ceria (ceric oxide), (1 1 1)-oriented surface, film thickness 6.2 Å; HSE06; calculated band-gap energy: 3.56 eV [observed: bulk CeO2 (fluorite, Fm-3m): band gap 3.2 eV (single crystal, UV-visible absorption)]
rutile titanium(IV) oxide; PBE0; calculated band-gap energy: 4.20 eV [observed: band gap 3.0 eV (rutile, direct)]
monoclinic sodium nickel dioxide (P21/c), (0 1 0)-oriented surface, film thickness 7.5 Å; r2SCAN+rVV10; calculated band-gap energy: 0.00 eV
low cristobalite (silicon(IV) oxide), (1 0 1)-oriented surface, film thickness 8.2 Å; HSE06; calculated band-gap energy: 7.12 eV [observed: bulk SiO2 (amorphous, fused silica): band gap 8.7 eV]
monoclinic Hf2Mo3Ge4 (P21/c), (0 1 0)-oriented surface, film thickness 10.2 Å; r²SCAN; calculated band-gap energy: 0.00 eV
rhombohedral ScPd4Ga2Al (R-3m), (10-10)-oriented surface, film thickness 6.3 Å; PBEsol; calculated band-gap energy: 0.00 eV
hexagonal gadolinium sesquioxide (P-3m1), (11-20)-oriented surface, film thickness 5.6 Å; HSE06; calculated band-gap energy: 3.01 eV [observed: bulk Gd2O3 (bixbyite, Ia-3): band gap 5.3 eV]
monoclinic Zn2In4Se5S3 (Pm); r2SCANh; calculated band-gap energy: 0.91 eV
monoclinic IrAsTe (P21/c), (0 1 0)-oriented surface, film thickness 12.3 Å; HISS+SOC; calculated band-gap energy: 0.67 eV
trigonal GaBAs2 (P3m1), (11-20)-oriented surface, film thickness 3.7 Å; HSE06; calculated band-gap energy: 1.88 eV
MgTi4N5 (Immm), (010) surface, 6.3 Å film; PBEsol; calculated band-gap energy: 0.00 eV
orthorhombic Co3Ni (Pmmn), (1 0 0)-oriented surface, film thickness 4.0 Å; mBEEF; calculated band-gap energy: 0.00 eV
Ta5Ga3, thin (100)-oriented layer, approximately 10 Å thick, with Ge on the outermost Ga sites; HSE06; calculated band-gap energy: 0.00 eV
rock salt gallium mononitride (Fm-3m), (1 1 0)-oriented surface, film thickness 7.5 Å; EV93; calculated band-gap energy: 0.00 eV [observed: bulk GaN (phase not stated): band gap 3.5 eV (direct, at low temperature)]
KAuS3 (C2/c), (001) surface, 3.4 Å film; HSE06; calculated band-gap energy: 3.27 eV
ZrAu2Al2 (P4/nmm), (100) surface, 8.1 Å film; HSE06; calculated band-gap energy: 0.00 eV
HfZr2TiO8 (Imm2); HSE06; calculated band-gap energy: 4.18 eV
YBiS (P4/nmm); HSE06 (remark: doubtful); calculated band-gap energy: 0.29 eV
Zr8Sn (I4/mmm), (110) surface, 20.4 Å film; HISS; calculated band-gap energy: 0.00 eV
Co2Ga2Sn (P-3m1), (0001) surface, 4.9 Å film; PBEsol+DMFT; calculated band-gap energy: 0.00 eV
trigonal Sc2CuGa3 (P3m1), (11-20)-oriented surface, film thickness 6.3 Å; PBEsol; calculated band-gap energy: 0.00 eV
monoclinic ZnCdHg2S3Se (Pm); Hartree-Fock; calculated band-gap energy: 7.24 eV
cubic Cs2InCrCl6 (Fm-3m); HSE06 (remark: not the ground state); calculated band-gap energy: 2.31 eV
rhombohedral MoNi2Si3 (R3m), (11-20)-oriented surface, film thickness 3.7 Å; r²SCAN; calculated band-gap energy: 0.00 eV